DFT results

WC gives hcp elemental ruthenium (space group P6_3/mmc, no. 194) (P = 2 GPa) a volume of 13.4 Å³/atom. In experiments on Ru (P63/mmc) at ambient pressure, the volume is 13.57 Å³/atom (diffraction).

PBE+U gives LaMnO8W2 (space group P-1, no. 2) a volume of 14.3 Å³/atom.

r²SCAN gives zinc-blende mercury(II) selenide (space group F-43m, no. 216) ((001) plane strained biaxially by +1.5%, remaining dimensions unchanged) a mean distance to the nearest neighbour of 2.704 Å, a shortest distance from Hg to its first shell of neighbours of 2.704 Å and a longest distance from Hg to its first shell of neighbours of 2.704 Å.

r²SCAN gives As3SbTa5 (space group Cm, no. 8) ((001) plane strained biaxially by +2%, remaining dimensions unchanged) a computed band gap of 0.00 eV.

PET-OMat-S (machine-learned potential) gives Pd4ScZr (space group F-43m, no. 216) (remark: without LO-TO splitting) a top optical phonon of 305 cm-1.

PET-OMat-S (machine-learned potential) predicts that Co9Pd5 (space group P3m1) has an energy of formation of 0.07 eV/atom.

r²SCAN gives Cd2LiGe (space group F-43m) (on the lattice of Mg2LiGe) a density of states within about 0.2 eV of the Fermi level of 0.342 states/eV per atom and a mean Fermi velocity of 10.04 10⁵ m/s.

GFN1-xTB (tight binding) predicts that AlAs3Ga2 (space group I-4m2, no. 119) (under uniaxial strain of +3% in the [110] direction, other dimensions fixed) has an energy relative to the unstrained cell of 5.248 meV/atom and a uniaxial stress, positive in tension of 2.353 GPa.

rSCAN gives C2In2Sr3Ti3 (space group P-4m2, no. 115) (at the lattice parameters of Sr3Hf3In2C2) a density of states within about 0.2 eV of the Fermi level of 0.587 states/eV per atom.

LDA gives ordered InSe0.5S0.5 (space group P6_3mc, no. 186) a mean electron mass of 0.09 m_e.

PBEsol gives cesium hexafluorobromate(V) (CsBrF6) (space group R-3, no. 148) (uniaxial strain ∥ [0001]: -1.5%) (remark: without LO-TO splitting) a top optical phonon of 552 cm-1. In the lab, unstrained CsBrF6 (R-3) shows a highest zone-centre phonon of 562 cm⁻¹ (powder, Raman).

SevenNet-0 (machine-learned potential) gives O5Sr2Te (space group C2/c, no. 15) an energy of formation of -2.16 eV/atom.

PBEsol predicts that AsB3PSb (space group P3m1, no. 156) has a transverse speed of sound in a polycrystal of 4.770 km/s and an elastic Debye temperature of 643.2 K.

PBE+D3(BJ) gives ordered W0.75Mo0.25Se2 (space group Imm2, no. 44) a hole mass (harmonic mean over directions) of 0.862 m_e.

rev-vdW-DF2 predicts that ordered FeSe0.5Te0.5 (space group P4mm, no. 99) ((001) plane strained biaxially by -3.6%, remaining dimensions unchanged) has a mean distance to the nearest neighbour of 2.421 Å, a shortest distance from Fe to its first shell of neighbours of 2.376 Å and a longest distance from Fe to its first shell of neighbours of 2.556 Å.

PBE+U predicts that Li2FeV3O10 (space group Pm) has a volume of 13.1 Å³/atom.

LDA predicts that Hf2O6PbSr (space group P4_2/mcm, no. 132) has a volume of 13.3 Å³/atom.

PBEsol predicts that CdCl6Cu2Mn (space group R3, no. 146) has a largest spin moment on one atom of 4.391 μB.

r²SCAN predicts that PbS (space group Fm-3m) (on the lattice of BaS) has a mean electron mass of 0.22 m_e. Experimentally, unstrained PbS (halite, Fm-3m) has an electron mass of 0.16 m_e.

PBE predicts that rubidium tetrachloroplatinate(II) (Rb2PtCl4) (space group P4/mmm, no. 123) (uniaxial strain ∥ [110]: +3%) has an energy relative to the unstrained cell of 1.751 meV/atom and a uniaxial stress, positive in tension of 0.553 GPa.

LDA gives titanium orthosilicate (TiSiO4) (space group C2, no. 5) ((001) plane strained biaxially by +1.5%, remaining dimensions unchanged) a computed band gap of 3.55 eV.

r²SCAN predicts that ordered Ta0.5Nb0.5P (space group Imm2, no. 44) has a volume of 15.8 Å³/atom.

PET-MAD-S 1.6 (machine-learned potential) gives TiO2 (space group P1) a volume of 25.2 Å³/atom. Experiment gives TiO2 (P42/mnm) a volume of 10.40 Å³/atom (diffraction).

PBEsol predicts that lithium metaarsenate (LiAsO3) (space group R-3c, no. 167) (+0.5% (0001) biaxial strain) (remark: doubtful) has a hole mass (harmonic mean over directions) of 1.401 m_e.